First-principles data

chalcopyrite AgAlS2 by r²SCAN => calculated band gap 2.5 eV; vs experimental value: band gap = 3.13 eV (chalcopyrite)
Rb2SnTe4Zn [I-42m, tetragonal] by DD-RSH-CAM with spin-orbit coupling => calculated band gap 1.8 eV
stannite CuZn2GaSe4 [I-42m] by r2SCAN+rVV10 => calculated band gap 1.1 eV
Li2CaGeSe4 [I-42m] by HSE06+D3 => calculated band gap 2.0 eV
Na2MoO4 [Fd-3m] by HSE => calculated band gap 6.0 eV; vs experimental value: optical gap = 4.57 eV (absorption edge from [F(R)hv]^2 plot, UV-Vis diffuse reflectance)
Ag2CdSiS4 [Pmn21] by HSE => calculated band gap 2.2 eV; vs experimental value: band gap = 2.56 eV (powder, diffuse reflectance)
kesterite Ag2SnTe4Zn by G0W0 with spin-orbit coupling => calculated band gap 0.7 eV
bixbyite O3Sc2, spin-restricted by r²SCAN => calculated band gap 4.4 eV; vs experimental value: O3Sc2 (Ia-3): band gap = 6.0 eV (approximate)
alpha-F2HK [I4/mcm, tetragonal] by DD-r2SCANH => calculated band gap 13.6 eV
K2PbTe2 [C2/c, monoclinic] by HSE => calculated band gap 1.8 eV
Pb2TeO5 [C2/c] by HSE => calculated band gap 3.4 eV
AsO4Sb [P21/m, monoclinic] by DD-RSH-CAM with spin-orbit coupling => calculated band gap 5.9 eV
As3Ca3Ga [Pnma, orthorhombic] by r2SCAN+rVV10 => calculated band gap 0.7 eV
lead-tin yellow type I (O4Pb2Sn) [P42/mbc, tetragonal] by HSE => calculated band gap 3.2 eV
Ba7MnRu16O48 [P31m] by HSE => calculated band gap 1.8 eV
Ca8Y [I4/mmm, tetragonal] by r2SCAN+rVV10 => calculated band gap 0.0 eV
CS2 [Cmce, orthorhombic] by HSE => calculated band gap 3.9 eV
NdCrB4 [Pbam], no spin by r2SCAN+rVV10 (remark: 4f levels left out) => calculated band gap 0.1 eV
Cl5LiYb2 [C2/c, monoclinic] by HSE => calculated band gap 3.9 eV
BaO72Sr11V24 [Pm, monoclinic] by HSE => calculated band gap 4.3 eV
B2GaInO6 [R-3, rhombohedral] by G0W0 with spin-orbit coupling => calculated band gap 6.3 eV
Cu4Mo5O17 [P-1, triclinic] by r²SCAN => calculated band gap 0.9 eV
Zr3TlC2 [P63/mmc] by HSE => calculated band gap 0.0 eV
M'-type O4TaY by HSE => calculated band gap 5.8 eV; vs experimental value: optical gap = 5.1 eV (at an unstated temperature, from absorption and luminescence, on a powder)